First-principles data

Crystal & Space group & Case & Method & Remark & Result & experimental value \\
\hline
orthorhombic ordered Zr$_{0.5}$Ti$_{0.5}$Si & Pmc2$_1$, #26 & (010) slab, 15.4 Å film & DFT-LDA & - & density of states within about 0.2 eV of the Fermi level 0.625 states/eV per atom & - \\
rhombohedral ordered In$_{0.5}$Ga$_{0.5}$S & R3m, #160 & two-dimensional (2D) nanosheet, 2 layers & r2SCAN+rVV10 & - & electron effective mass 0.22 m_e & - \\
NaCl-type SnAs & - & (001) slab, 14.3 Å film & DFT (PBEsol) & - & work function 4.26 eV & - \\
ordered Mo$_{0.25}$W$_{0.75}$S$_2$ & - & two-dimensional (2D) nanosheet & HSE06@PBE & - & electron affinity 3.54 eV & - \\
monoclinic Li$_4$Co$_3$OF$_8$ & Cm, #8 & neutral V$_{F}$ (site 6 of 8), 48-atom cell & r2SCAN meta-GGA & - & net spin moment of the cell 26 μB; largest spin moment on one atom 2.618 μB & - \\
tetragonal KInS$_2$ & I$\bar{4}$2d, #122 & (110) slab, 5.1 Å film & DFT (PBE) & - & ionization potential 5.13 eV & - \\
orthorhombic ordered Mg$_{0.5}$Zn$_{0.5}$SiO$_3$ & I222, #23 & - & SevenNet-0 (machine-learned potential) & - & bulk modulus 117 GPa & - \\
cubic YN & Fm$\bar{3}$m, #225 & (001) slab, 12.1 Å film & DFT (PBEsol) & doubtful: it includes the strain energy of another functional's geometry & surface energy 1.09 J/m2 & - \\
rhombohedral FePd & R$\bar{3}$m, #166 & (11$\bar{2}$0) slab, 8.0 Å film & DFT (PBEsol) & doubtful: differences from other cells or methods may come from unequal k-meshes, smearings or other settings & largest spin moment on one atom 3.019 μB & - \\
monoclinic Nb$_2$Se$_3$ & P2$_1$/m, #11 & (010) slab, 3.4 Å film & DFT (PBE) & - & work function 4.64 eV & - \\
auricupride (AuCu$_3$) & - & - & DFT (PBEsol) & doubtful & mean Fermi velocity 8.274 10⁵ m/s & - \\
gamma-InSe & - & two-dimensional (2D) nanosheet, 2 layers & MS2 & - & electron affinity 4.45 eV & InSe (layered, R3m): electron affinity 4.45 eV (few layers) \\
monoclinic CuP$_2$ & P2$_1$/c, #14 & (001) slab, 13.7 Å film & PET-OMAD-S (machine-learned potential) & - & surface energy 1.33 J/m2 & - \\
tetragonal Hf$_2$CN & P4/mmm, #123 & (110) slab, 6.8 Å film & DFT (PBEsol) & - & surface energy 1.83 J/m2 & - \\
trigonal GaAlNAs & P3m1, #156 & (11$\bar{2}$0) slab, 5.3 Å film & PET-OMat-S (machine-learned potential) & - & surface energy 0.36 J/m2 & - \\
MnP-type RhGe & - & - & AM05 & - & theoretical band gap 0.00 eV & band gap 0 eV (B31 (MnP type), a metal, no gap) \\
Si2CGe & P3m1 & neutral Si-on-C antisite, 36-atom cell & DFT (PBEsol) & - & density of states within about 0.4 eV of the Fermi level 0.247 states/eV per atom & - \\
Cu & - & (110) slab, 11.3 Å film & MACE-MPA-0 (machine-learned potential) & - & surface energy 1.51 J/m2 & Cu (Fm-3m): mean surface energy 1.65 J/m² (solid-vapour) \\
monoclinic ordered AgBr$_{0.5}$I$_{0.5}$ & C2/m, #12 & (100) slab, 19.2 Å film & PET-OMat-S (machine-learned potential) & doubtful: the cells may differ in a second way, such as a distortion that only some of them made, so their differences needn't come from the stated change & surface energy 0.00 J/m2 & - \\
monoclinic ordered Sn$_{0.5}$Si$_{0.5}$STe & Pm, #6 & - & PBE+D3(BJ) & - & volume 24.2 Å³/atom & - \\
trigonal Sc$_2$YN$_3$ & P$\bar{3}$m1, #164 & (10$\bar{1}$0) slab, 5.6 Å film & DFT (PBEsol) & - & work function 3.77 eV & - \\
zinc-blende ZnSe & F-43m & (110) surface, 8.1 Å film & HSE06@PBE & - & ionization potential 6.42 eV & ionisation energy 6.82 eV ((110) face) \\
tetragonal ScNi$_2$Si$_2$ & I4/mmm, #139 & (100) slab, 7.6 Å film & PET-OMat-S (machine-learned potential) & - & surface energy 1.78 J/m2 & - \\
tetragonal ZrCuSiAs & P4/nmm, #129 & (100) slab, 3.6 Å film & DFT (PBEsol) & - & surface energy 1.66 J/m2 & - \\